r2SCAN run on KLi2SbSe3S (No. 8) finished: static dielectric constant = 8
r2SCAN run on Ba2LaAsO6 (No. 12) finished: static dielectric constant = 23
r²SCAN+D3(BJ)-ATM run on MgSc2SiN4 (No. 121), in the unit cell of MgGa2SiN4 finished: static dielectric constant = 10
r2SCAN run on Cd2Zr3O8 (C2/m) finished: static dielectric constant = 18
PBEsol run on YAl2GaN4 (No. 25) finished: static dielectric constant = 11
r2SCAN run on CaFe2O4-type strontium indium oxide finished: static dielectric constant = 13 [measured: static permittivity = 11.2 (polycrystal, infrared reflectivity)]
PBEsol run on dilead trioxide (Pb2O3) (No. 14) (remark: doubtful) finished: static dielectric constant = 30 [measured: static permittivity = 15 (powder, 300 K, dielectric measurement)]
r2SCAN run on delafossite YCuO2 (R-3m) finished: static dielectric constant = 10